Calculations on C6Si5Sn in P3m1 with GFN1-xTB (tight binding) yield a theoretical E_gap of 1.84 eV.
Calculations on Ta3WC4 in P-1 (C2/m order with 42% unlike pairs) with r²SCAN (remark: doubtful: it includes the strain energy of another functional's geometry) yield an energy relative to the C2/c ordering of 0.723 meV atom⁻¹.
With PBE, we obtain for B2 AlRh in Pm-3m (remark: without LO-TO splitting) a top zone-centre optical mode of 275 cm-1.
When unstrained InS (orthorhombic, Pnnm) is measured, the smallest direct gap is 2.58 eV (single crystal, 10 K, optical absorption). Calculations on orthorhombic InS (-2.25% (001) biaxial strain) with PBE0 yield a theoretical minimum vertical band gap of 2.636 eV.
With revPBE, we obtain for La2AgInSb4 in P-4m2 a density of states within about 0.2 eV of the Fermi energy of 0.409 states/eV per atom.
Calculations on PtS2SiZn3 in R-3m with PET-OMat-S (machine-learned potential) yield a volume per atom of 18.1 Å³ per atom.
With SevenNet-l3i5 (machine-learned potential), we obtain for C2PbSi in R3m an arithmetic mean of the Voigt and Reuss shear moduli of 72.61 GPa, an aggregate Young's modulus Y (VRH) of 180.0 GPa, a second-order elastic constant C11 of 208.7 GPa, a second-order elastic constant C12 of 40.72 GPa, a second-order elastic constant C13 of 64.92 GPa and a second-order elastic constant C33 of 299.5 GPa.
Calculations on CaFeH6Mg in F-43m (-0.75% (110) biaxial strain) with HSEsol yield a theoretical minimum vertical band gap of 3.919 eV.